Calculated properties

Task: estimate the hybrid DFT (HSE06) result for PrAlGe (space group I4₁md).
Answer: magnetic moment 0.67 Bohr magnetons per atom
In experiments on PrAlGe (I41md), the net moment is 0.767 μB/atom (along c, at a low temperature, from the magnetisation, on a single crystal).

Task: estimate the HSE12 result for KFe2Se3 (space group Cmcm).
Answer: magnetic moment 1.03 Bohr magnetons per atom

Task: estimate the hybrid DFT (HSE06) result for orthorhombic erbium manganite.
Answer: magnetic moment 1.40 Bohr magnetons per atom

Q: What does DFT (r2SCAN) give for the (110) inverse Heusler Mn₂CoGa surface (space group F4̄3m) (6.0 Å thin film)?
A: The magnetic moment is 2.18 Bohr magnetons per atom.

Task: estimate the DFT-PBEsol result for Re₃Fe₃AlGa (space group Fmmm).
Answer: magnetic moment 0.66 Bohr magnetons per atom

Task: estimate the DFT-PBEsol result for the (112̄0) Fe₆Co surface (space group R3̄) (15.7 Å thin film).
Answer: magnetic moment 2.31 Bohr magnetons per atom

Q: What does DFT (LDA) give for an atomically thin sheet of CoSeBr (space group Pmmn) (2 ML)?
A: The magnetic moment is 0.00 Bohr magnetons per atom.

Q: What does DFT (LDA) give for CrGaSe₃ (space group Cmc2₁)?
A: The magnetic moment is 0.60 Bohr magnetons per atom.